Computed values

When an In_Ge center (next to 3 Se) in a sheet of Ge3SSeTe (1 in 12) is calculated with r²SCAN (remark: doubtful: it includes the strain energy of another functional's geometry), the substitution energy is -0.71 eV.
We ran r²SCAN+D3(BJ) on an ultrathin sheet of ZrSSe (C2/m) (2 layers) and found that its cleavage energy is 0.35 J/m2.
When the Al3As2Sb(100) surface (Imm2) (10.3 Å film) is calculated with HSE, the calculated band gap is 1.27 eV.
When InGaAl2Sb4 (Pm) is calculated with LDA, the bulk modulus is 54 GPa.
We ran r²SCAN+D3(BJ) on AlGaO3 (Cm) and found that its calculated band gap is 3.97 eV. Measurements on AlGaO3 (alloy, R-3c) find a band gap of 6.45 eV (film, XPS energy-loss onset).
We ran MACE-MPA-0 (machine-learned potential) on a Ge_Al center in wurtzite aluminium nitride (1 in 24) and found that its substitution energy is 3.04 eV.
When the (11-20) surface plane of NiSi2 (nickel disilicide) (P-3m1) (7.1 Å film) is calculated with GGA-PBE (remark: doubtful), the density of states within about 0.2 eV of the Fermi level is 0.327 states/eV per atom.
When the InGaAsSb(11-20) surface (P3m1) (4.4 Å film) is calculated with GGA-PBE, the mean distance to the nearest neighbour is 2.548 Å, the distance between the film's outermost nuclei is 3.193 Å and the shortest distance between two atoms is 2.442 Å.